Computed values

| compound | space group | case | theory | remark | result | observed |
|---|---|---|---|---|---|---|
| molybdenum | Im-3m, #229 | +2.4% axial strain in the [111] direction | PBE | - | average volume per atom 16.0 Å³ per atom | unstrained Mo (Im-3m): volume = 15.57 Å³/atom (diffraction) |
| Cu3Sn2Sb2 | Cm, #8 | - | PBEsol | - | average distance from the Cu site to its first coordination shell 2.749 Å | - |
| MoAg | Cmmm, #65 | - | r2SCAN | doubtful | average electron speed at the Fermi level 5.390 10⁵ m/s | - |
| Ni4CuAl5 | P4/m, #83 | - | LDA | - | formation energy from the elements -0.62 eV atom⁻¹ | - |
| potassium lutetium sulfide | R-3m, #166 | - | r2SCAN | - | wavenumber of the lowest-lying optical phonon at the Brillouin zone centre (negative if imaginary) 106.8 cm^-1 | - |
| iron vanadate | F222, #22 | fixed FeNbO4 cell | r2SCAN | - | highest spin magnetic moment among all atomic sites 3.848 μB | unstrained FeVO4 (P-1): ordered moment = 4.51 μB (for Fe, the largest of three sites, along the ellipse's major axis, at 2 K, by neutron diffraction) |
| SnGeSeTe | R3m, #160 | - | PW91 | doubtful | hole effective mass (harmonic mean over directions) 0.178 mₑ | - |
| HfTaSi4 | Amm2 | - | PET-OMAD-S (machine-learned potential) | without LO-TO splitting | highest-frequency Γ mode without LO–TO splitting 446 cm^-1 | - |